DFT results

tetragonal AgLa₂Pt₃Si₄ (space group P4̄m2, no. 115), neutral Si-on-Pt antisite (Si_Pt) (5-fold site), 40-atom cell, from the pure elements by r²SCAN+SOC (remark: doubtful: it includes the strain energy of another functional's geometry) -> defect formation energy 2.0 eV
shandite Ni₃Pb₂S₂ by r²SCAN -> lattice constant a 5.635 Å, lattice constant c 13.59 Å [lab value: a = 5.576, c = 13.658 Å (β, shandite, 298 K, natural specimen, X-ray diffraction)]
tetragonal Ir₃MoTi₄ (space group I4/mmm, no. 139), neutral Ir-on-Mo antisite (Ir_Mo), 32-atom cell, from the pure elements by PET-OMAD-S (machine-learned potential) -> defect formation energy -0.2 eV
orthorhombic Bi₄SbY₅ (space group Immm, no. 71), neutral Bi vacancy defect (Vac_Bi) (site 2 of 2), 30-atom cell by r²SCAN -> mean outward shift of the defect site's first shell of neighbours 0.035 Å, largest shift of a host atom 0.043 Å
Pb2CdS3 (space group Immm), (001) surface, 6.1 Å film by HSE06 -> electron affinity 4.1 eV
hexagonal CN₂Zr₃ (space group P6̄m2, no. 187), O atom occupying a N lattice site (O_N) (site 1 of 2), 1 in 12 by HSE12s (remark: doubtful: the average over energy may be far from the value at the Fermi level itself, and can even change the other way) -> density of states within about 0.4 eV of the Fermi level 0.218 states/eV per atom
orthorhombic Cd₂Sr (space group Imma, no. 74) by r²SCAN -> volume 29 Å³ per atom [lab value: volume 28.46 Å³/atom (diffraction)]
huntite-type B₄Fe₃LaO₁₂, S atom occupying an O lattice site (S_O) (site 3 of 3), 4.17% S by HSE06 (remark: not the ground state) -> computed widest gap near the Fermi level 2.774 eV, computed gap between filled and empty levels 2.774 eV, net spin moment of the cell 30 μB, largest spin moment on one atom 4.207 μB
tetragonal Al₂Co₄NbTa (space group P4/mmm, no. 123) by LAK -> density of states within about 0.4 eV of the Fermi level 0.225 states/eV per atom, spin polarisation near the Fermi level 90.19 %, largest spin moment on one atom 1.273 μB
half-Heusler GePdZr, (110) face, 4.3 Å film by LDA -> electron affinity 4.1 eV
monoclinic Ge₂K₂PbSe₄ (space group C2/m, no. 12) by r²SCAN -> energy of formation -0.7 eV per atom
hexagonal Al₆Ge₂Rh (space group P6̄2m, no. 189) by PBEsol -> bulk modulus 99 GPa